formula & space group & theory & result & expt. \\
\hline
lanthanum lutetium oxide & R-3, #148 & r2SCANh & computed band gap 5.2 eV & LaLuO3 (Pnma): optical gap = 5.6 eV (at an unstated temperature, on a single crystal) \\
Cu2Co3CaAs3 & Cmcm, #63 & r2SCAN+rVV10 & volume 15 Å³/atom & - \\
TlTaSI4 & C2 & r2SCAN+rVV10 & volume 36 Å³/atom & - \\
MgCs3Br4Cl & I4/mcm, #140 & r2SCAN+rVV10 & density 3.83 g/cm³; energy above competing phases 41 meV/atom; cohesive energy 3.28 eV/atom & - \\
ThCs4O4 & I4/mmm, #139 & r2SCAN & density 6.75 g/cm³; cohesive energy 4.28 eV/atom & - \\
Co3Fe2Sc & R3m, #160 & r2SCAN & volume 13 Å³/atom & - \\
HfScCuS4 & P3m1, #156 & r2SCAN+rVV10 & energy of formation -1.6 eV/atom & - \\
Eu2Y2ON3 & P4/mmm & r2SCAN & energy of formation -2.0 eV/atom & - \\